Simulation summary

| Crystal | Space group | System | Theory | Remark | Result | observed |
|---|---|---|---|---|---|---|
| cubic InHf3N4 | Pm-3m, cubic | - | GGA-PBEsol | doubtful | electronic DOS in a window of about ±0.4 eV centered on the Fermi energy 0.349 states/eV per atom | - |
| orthorhombic TiZrHfN3 | Imm2, orthorhombic | neutral N vacancy (V_N) (site 1 of 3), 30-atom supercell | r²SCAN | - | electronic DOS in a window of about ±0.4 eV centered on the Fermi energy 0.409 states/eV per atom | - |
| monoclinic CoFeSi4 | C2/m, monoclinic | (100) face, 12.3 Å thick film | WC | doubtful | electronic DOS in a window of about ±0.2 eV centered on the Fermi energy 0.609 states/eV per atom | - |
| monoclinic GeSi2N4 | Cc, monoclinic | Ga replacing Ge (Ga_Ge), site fraction 1/4 | GGA-PBE | doubtful: it includes the strain energy of another functional's geometry | substitution energy E_sub 0.9 eV | - |
| rhombohedral Ge5SiC2 | R3m, rhombohedral | B replacing Si (B_Si), site fraction 1/4 | LDA | - | electronic DOS in a window of about ±0.4 eV centered on the Fermi energy 0.106 states/eV per atom | - |
| orthorhombic WTaO4 | Cmmm, orthorhombic | (100) face, 10.5 Å thick film | GGA-PBEsol | - | vacuum work function 4.3 eV | - |
| monoclinic SnSiGeC3 | Cm, monoclinic | - | TPSS | - | directionally averaged hole effective mass (harmonic mean) 0.418 m0 | - |
| tetragonal Al2CuRu | P4/mmm, tetragonal | neutral C interstitial (C_i), 32-atom simulation cell, with respect to the elemental phases | PET-MAD-S 1.6 (machine-learned potential) | - | E_form 2.9 eV | - |
| tetragonal NbN | I41md, tetragonal | (110) face, 7.1 Å thick film | GGA-PBEsol | - | surface energy σ 3.1 J m⁻² | - |
| hexagonal AlNi | P6/mmm, hexagonal | (10-11) face, 7.6 Å thick film | GGA-PBE | - | vacuum work function 4.1 eV | AlNi (CsCl structure (B2), Pm-3m): work function 4.81 eV ((110) face, photoemission low-energy cutoff) |
| Ga3Te2Se | - | sheet | GGA-PBE | - | mixing enthalpy ΔH_mix with respect to GaTe and GaSe in the same 2D structure 8.218 meV/atom | - |
| GeSi5N8 | Pm | neutral Si vacancy (site 4 of 5), 28-atom cell | r²SCAN | - | M_tot per cell 4 μ_B; maximum site-projected spin moment 0.649 μ_B | - |
| Li2TaNbO6 | Amm2 | - | MACE-MPA-0 (machine-learned potential) | - | Hill shear modulus 16.62 GPa; Young's modulus E in the Hill approximation 45.86 GPa; Poisson's ratio νH in the Hill approximation 0.380; polycrystalline longitudinal sound velocity 4.446 km s⁻¹; shear sound speed (polycrystalline) 1.958 km s⁻¹; Debye temperature ΘD from the average sound velocity 268.6 K | - |
| InLiS2 | - | (11-20)-cut slab, thickness t ≈ 8 Å (ordered-cell indices), Te substitution at the outermost S sites | PBE+D3(BJ) | - | calculated Eg 1.9 eV | - |
| rhombohedral CuLiHBr | R3m, rhombohedral | (11-20) face, 3.8 Å thick film | GGA-PBE | - | surface energy σ 0.0 J m⁻² | - |
| hexagonal AgCo | P-6m2, hexagonal | (11-20) face, 6.8 Å thick film | GGA-PBE | - | electronic DOS in a window of about ±0.2 eV centered on the Fermi energy 1.093 states/eV per atom; spin polarization near the Fermi level -71.33 %; maximum site-projected spin moment 1.860 μ_B | - |
| Ga5P2As2Sb | Cm | (010) surface, 4.0 Å film | LDA | - | calculated Eg 1.5 eV | - |
| WC-type TaC | - | (11-20) face, 7.6 Å thick film | PET-MAD-S 1.6 (machine-learned potential) | - | surface energy σ 2.8 J m⁻² | TaC (phase not stated): mean surface energy 1.29 J/m² (1373 K) |
| rhombohedral SnP3 | R-3m, rhombohedral | neutral Sn vacancy (V_Sn), supercell size: 32 atoms, chemical potential limit: Sn-rich | PET-OMat-S (machine-learned potential) | - | E_form 1.1 eV | - |
| trigonal In2NP | P3m1, trigonal | (11-20) face, 9.7 Å thick film | GGA-PBE | - | calculated Eg 0.3 eV | - |
| monoclinic BiSb5Te9 | Cm, monoclinic | two-dimensional crystal, 2L | r²SCAN+D3(BJ) | - | cleavage energy 0.3 J m⁻² | - |
| Ta8BC3 | P422 | - | GGA-PBEsol | - | electronic DOS in a window of about ±0.4 eV centered on the Fermi energy 0.425 states/eV per atom; Hill shear modulus 158.7 GPa; Young's modulus E in the Hill approximation 400.8 GPa; highest Γ-point phonon frequency of the simulation cell 566.5 1/cm; formation energy referenced to the I4/mcm phases of Ta2B and Ta2C -0.901 meV/atom; Poisson's ratio νH in the Hill approximation 0.263 | - |
| Li4OI2 | - | two-dimensional crystal | LDA | - | E_vac − E_VBM 6.2 eV | - |
| hexagonal FeTe | - | (11-20) face, 6.0 Å thick film | GGA-PBEsol | - | average nearest-neighbor distance 2.527 Å; distance between the top and bottom atomic planes of the slab 4.200 Å; closest atom–atom distance 2.491 Å | - |